{"compound": "BrCl₂Na₃", "space_group": "P-6m2", "method": "DFT-r2SCAN", "formation energy per atom [eV atom⁻¹]": -1.98}
{"compound": "Mn₆GaPdN₂ (manganese gallium palladium nitride)", "space_group": "Fm-3m", "method": "DFT (LDA)", "formation energy per atom [eV atom⁻¹]": -0.42}
{"compound": "Bh-ordered CoPt", "method": "DFT (LDA)", "remark": "doubtful: it includes the strain energy of another functional's geometry", "formation energy per atom [eV atom⁻¹]": 0.02, "experiment": "CoPt (P4/mmm): formation enthalpy -25 kJ/mol, or -0.13 eV/atom (thermochemical compilation)"}
{"compound": "Ti₃Mo₃Si₅ (titanium molybdenum silicide)", "space_group": "Cm", "method": "rSCAN", "remark": "doubtful: it includes the strain energy of another functional's geometry", "formation energy per atom [eV atom⁻¹]": -0.32}
{"compound": "MoP (molybdenum phosphide)", "space_group": "P-6m2", "method": "DFT-r2SCAN", "formation energy per atom [eV atom⁻¹]": -0.70}
{"compound": "MgInAlO₄ (magnesium indium aluminum oxide)", "space_group": "Imma", "method": "DFT-PBEsol", "formation energy per atom [eV atom⁻¹]": -2.47}
{"compound": "TlV₃O₈ (thallium vanadium oxide)", "space_group": "P2₁/m", "method": "PBE+U", "formation energy per atom [eV atom⁻¹]": -2.20}
{"compound": "FePdSb₆ (iron palladium antimonide)", "space_group": "C2/m", "method": "DFT-PBE", "formation energy per atom [eV atom⁻¹]": -0.19}
{"compound": "Pb₅Ge₁₁ (lead germanide)", "space_group": "P3m1", "method": "DFT-r2SCAN", "formation energy per atom [eV atom⁻¹]": 0.23}
{"compound": "GaAl₄As₅ (gallium aluminum arsenide)", "space_group": "R3m", "method": "PET-OMat-S (machine-learned potential)", "formation energy per atom [eV atom⁻¹]": -0.45}
{"compound": "L12 Fe3Pt", "space_group": "Pm-3m", "method": "DFT-PBEsol", "formation energy per atom [eV atom⁻¹]": -0.04}
{"compound": "intermetallic TaW₂Nb", "space_group": "F-43m", "method": "PBE+SOC", "formation energy per atom [eV atom⁻¹]": -0.05}
{"compound": "WReS2Se2", "space_group": "P3m1", "method": "DFT-PBE", "remark": "doubtful: it includes the strain energy of another functional's geometry", "formation energy per atom [eV atom⁻¹]": -0.43}
{"compound": "CdSeSnTe", "space_group": "C2", "method": "WC", "remark": "doubtful: it includes the strain energy of another functional's geometry", "formation energy per atom [eV atom⁻¹]": -0.33}
{"compound": "GaS (gallium sulfide)", "space_group": "P6₃mc", "method": "PBE+D3", "remark": "doubtful: it includes the strain energy of another functional's geometry", "formation energy per atom [eV atom⁻¹]": -0.72, "experiment": "GaS (hexagonal, P63/mmc): formation enthalpy -209.2 kJ/mol (298 K)"}
{"compound": "Mn₂HfSnO₆ (manganese hafnium tin oxide)", "space_group": "R3", "method": "DFT-PBE", "formation energy per atom [eV atom⁻¹]": -2.09}